DFT results

crystal	symmetry	experiment	functional	computed band gap [eV]
WSb2O6	#42	WSb2O6 (P-1): band gap = 2.42 eV (nanostructure, UV-vis absorption edge of a suspension)	r2SCAN+D4	2.50